| Formula | Space group | Case | Functional | Remark | Result | experimental value |
|---|---|---|---|---|---|---|
| 3C-GaP | - | In replacing Ga (InGa), 1-in-16 replacement | vdW-DF | - | calculated largest eigenvalue gap in the neighborhood of the Fermi level 1.624 eV; calculated electronic gap between occupied and empty levels 1.624 eV | undoped GaP (F-43m): band gap = 2.26 eV (300 K) |
| tetragonal HfZrNbN₃ | I4mm, No. 107 | neutral Nb-on-Hf antisite (NbHf), calculated in a cell of 30 atoms | r²SCAN+rVV10 | - | density of states within about 0.4 eV of the Fermi energy 0.308 states/eV per atom | - |
| trigonal Ag₅Pb₂O₆ | P-31m, No. 162 | N replacing O (NO), 16.7% N doping | DFT-LDA | doubtful | density of states within about 0.4 eV of the Fermi energy 0.135 states/eV per atom | - |
| orthorhombic HfTi₂VO₈ | Cmmm, No. 65 | neutral O vacancy (Vac_{O}) (next to 1 Hf and 2 Ti), calculated in a cell of 24 atoms | DFT-LDA | doubtful | density of states within about 0.4 eV of the Fermi energy 0.420 states/eV per atom; spin polarization near the Fermi level 72.59 % | - |
| orthorhombic Sn₃Ge₃Se₃Te₂S | Amm2, No. 38 | - | GGA-PBE | doubtful: it includes the strain energy of another functional's geometry | SnGeSeTe–SnGeSeS mixing energy (Amm2 endmembers as reference) 10.63 meV/atom | - |
| trigonal Hg3Zn3S5Se | P3m1, No. 156 | boron-for-zinc substitution (site 3 of 3), site fraction 1/9 | GGA-PBEsol | doubtful: the moment doesn't fit the electron count, so bands are partly filled on this k-mesh | total magnetic moment per cell 0.554 μB; largest local magnetic moment (spin contribution) 0.028 μB | - |
| MnCo6Pt | P4/mmm | Zn substituting for Co (next to 8 Co and 4 Mn), 16.7% Zn | PW91 | - | density of states within about 0.4 eV of the Fermi energy 1.205 states/eV per atom; spin polarization near the Fermi level -37.22 %; total magnetic moment per cell 10.82 μB; largest local magnetic moment (spin contribution) 2.843 μB | - |
| Mg3Ru2 | P4132 | (001) surface, 5.2 Å film | GGA-PBE | - | density of states within about 0.2 eV of the Fermi energy 0.566 states/eV per atom | - |